How well do first-principles methods describe Ba3Al2F12 (Pnnm)?

Volume
- calculated, r2SCAN meta-GGA: 14.03 Å³/atom
- expt.: 14.05 Å³/atom (diffraction)